crystal & symmetry & case & functional & remark & result & experiment \\
\hline
RbInI4O12 & C2, no. 5 & - & DFT-r2SCAN & doubtful & hole mass (harmonic mean over directions) 3.023 m_e & - \\
MnRhAs & P-62m, no. 189 & 120° magnetic order & AM05 & - & density of states within about 0.2 eV of the Fermi level 0.923 states/eV per atom; largest spin moment on one atom 3.250 μB; energy relative to the parallel start 200.3 meV per Mn atom & MnRhAs (P-62m): ordered moment 3.55 μB (for Mn, roughly, at 6 K, by neutron diffraction) \\
Hf4ZrN4 & I4/m & - & r2SCAN+SOC & doubtful: it includes the strain energy of another functional's geometry & energy of formation -1.7 eV/atom & - \\
CdAl2O4 & Imma, no. 74 & +4.5% (001) biaxial strain & DFT-HSE06 & - & lattice constant a 6.056 Å; lattice constant b 6.307 Å; lattice constant c 8.090 Å; density 4.952 g/cm³; mean distance to the nearest neighbour 1.889 Å; shortest distance from Al to its first shell of neighbours 1.807 Å & - \\
3R-Lu2CCl2 & - & under uniaxial strain of +2% in the [1-100] direction & rev-vdW-DF2 & doubtful & mean electron mass 0.45 m_e & - \\
YTiZr6 & P-6m2, no. 187 & - & MACE-MPA-0 (machine-learned potential) & - & shear modulus (Hill average) 34.83 GPa; Young's modulus (Hill average) 91.66 GPa; elastic constant C11 125.2 GPa; elastic constant C12 62.18 GPa; elastic constant C13 56.67 GPa; elastic constant C33 146.1 GPa & - \\
Hg6S4SeTe & P3m1 & -1% uniaxial strain along [11-20] & DFT-r2SCAN & - & mean transverse strain 0.382 % & - \\
Sr2FePbO6 & I4/m, no. 87 & - & DFT (LDA) & not the ground state; doubtful: it includes the strain energy of another functional's geometry & energy of formation -2.2 eV/atom & - \\
ordered La2Fe2Al0.5Ga0.5 & C2, no. 5 & - & PET-OMat-S (machine-learned potential) & - & bulk modulus 45 GPa & - \\
MgRh4In3 & Cmmm, no. 65 & keeping the MgRh4Al3 lattice & vdW-DF2 & - & density of states within about 0.2 eV of the Fermi level 0.156 states/eV per atom & - \\
MgPtNiIn & F-43m & - & DFT-r2SCAN & - & density of states within about 0.2 eV of the Fermi level 0.501 states/eV per atom; mean Fermi velocity 6.829 10⁵ m/s; elastic constant C11 133.4 GPa; elastic constant C12 138.8 GPa; elastic constant C44 76.85 GPa & - \\
O & Cmme, no. 67 & - & HSE06+D3 & - & volume 13 Å³/atom & - \\
C18H14O2Se2 & P-1, no. 2 & -0.75% (010) biaxial strain & HSE06+D3(BJ) & - & theoretical smallest direct gap 1.485 eV & - \\
SrIr2P2 & I4/mmm & -1.5% uniaxial strain along [110] & DFT-r2SCAN & - & volume 19 Å³/atom & - \\
RePd5 & Cmmm, no. 65 & -2.4% (001) biaxial strain & DFT-PBEsol & - & volume 14 Å³/atom & - \\
YW4Cu3O12 & Im-3, no. 204 & - & DFT-PBEsol & - & density of states within about 0.4 eV of the Fermi level 0.474 states/eV per atom; shear modulus (Hill average) 41.06 GPa; Young's modulus (Hill average) 116.1 GPa; elastic constant C11 422.7 GPa; elastic constant C12 125.1 GPa; elastic constant C44 10.30 GPa & - \\